Calculated properties

formula; symmetry; case; experiment; method; remark; highest zone-center phonon frequency [cm-1]
zinc magnesium oxide (Zn3MgO); Pm-3m; -; -; hybrid DFT (HSE06); without LO-TO splitting; 254
lithium radium titanium selenide (Li2RaTiSe4); I-42m; -; -; DFT (PBEsol); without LO-TO splitting; 332
BaGe7P12; R-3; -; -; DFT (PBEsol); without LO-TO splitting; 431
InHfZr2N4; P2/m; -; -; DFT (r2SCAN); without LO-TO splitting; 562
V-Rh compound V2Rh3; Immm; -; -; PET-MAD-S 1.6 (machine-learned potential); without LO-TO splitting; 255
Ta-Mo compound Ta2Mo3; C2/m; -; -; MACE-MPA-0 (machine-learned potential); without LO-TO splitting; 219
strontium zinc fluoride (SrZnF4); Cmcm; -; -; PET-MAD-S 1.6 (machine-learned potential); without LO-TO splitting; 582
C3Ge4Si6Zr; Cm; -; -; SevenNet-0 (machine-learned potential); "doubtful: it relaxed to a cell whose proportions differ from the given one's by over 8%; without LO-TO splitting"; 708
NiHgF6; R-3; -; -; DFT (PBEsol); without LO-TO splitting; 605
manganese zinc boride (MnZnB); Cmmm; -; -; MACE-MPA-0 (machine-learned potential); without LO-TO splitting; 799
potassium thallium zinc phosphide (KTlZn2P2); P-3m1; -; -; PET-OMat-S (machine-learned potential); without LO-TO splitting; 313
C6Cs2N6NaRu; Fm-3m; -; -; SevenNet-0 (machine-learned potential); without LO-TO splitting; 2171
CS2; Pnma; -; CS2 (Cmce): highest zone-centre phonon = 1530 cm⁻¹ (ATR infrared); r²SCAN+D3(BJ); without LO-TO splitting; 1567
Ti-Cu compound TiCu3; Pm-3m; -; -; HISS; "doubtful; without LO-TO splitting"; 243
C10H4N2S2; P-1; -; -; r²SCAN+D3(BJ); without LO-TO splitting; 3217
Ni2AuSn; F-43m; -; -; PET-OMat-S (machine-learned potential); without LO-TO splitting; 172
La-Ag-Li-Zn compound La10Ag8LiZn; I4/mmm; -; -; SevenNet-0 (machine-learned potential); without LO-TO splitting; 213
Y2O2Te; I4/mmm; +2% biaxial strain in the (110) plane; -; DFT (PBEsol); without LO-TO splitting; 521
Ga2AlAs2Sb; P3m1; -; -; GAM; without LO-TO splitting; 328
HgCdSeTe; R3m; on the lattice of HgZnSeTe; -; DFT (PBEsol); without LO-TO splitting; 208
Rh7Si; Fm-3m; -; -; PET-OMat-S (machine-learned potential); without LO-TO splitting; 274
Fe-Pt-Cu-Ni compound Fe2PtCu2Ni2; C2/m; -; -; MACE-MPA-0 (machine-learned potential); without LO-TO splitting; 229
gadolinium platinum germanide (GdPt3Ge); P4mm; -; -; hybrid DFT (HSE06); without LO-TO splitting; 300
C9H7As3; P-1; at a pressure of 1 GPa; -; r²SCAN+D3(BJ); without LO-TO splitting; 3210